{"formula": "C6H4N6O8Pb3", "sg": "C2/c, No. 15", "xc": "r²SCAN+rVV10", "volume [Å³ per atom]": 11.0, "lab value": "volume = 11.36 Å³/atom (293 K, diffraction)"}
{"formula": "Sr2Au4GaAl3", "sg": "P-4m2", "xc": "r²SCAN", "volume [Å³ per atom]": 21.2}
{"formula": "Ce3RuSn6", "sg": "Cmcm", "xc": "r²SCAN", "volume [Å³ per atom]": 26.8}
{"formula": "MgNi3Si6", "sg": "R-3m, No. 166", "xc": "r²SCAN", "volume [Å³ per atom]": 14.1}
{"formula": "Ca2PtZn4Ge3", "sg": "P-4m2, No. 115", "xc": "r²SCAN", "volume [Å³ per atom]": 18.5}
{"formula": "KTiVF6", "sg": "C2/c, No. 15", "xc": "r²SCAN+U", "volume [Å³ per atom]": 16.1}
{"formula": "C32H32N2", "sg": "P-1, No. 2", "xc": "r²SCAN+rVV10", "volume [Å³ per atom]": 8.4}
{"formula": "MgAl2O4", "sg": "Pnma, No. 62", "xc": "r²SCAN", "volume [Å³ per atom]": 9.6, "lab value": "MgAl2O4 (Fd-3m): volume = 9.87 Å³/atom (diffraction)"}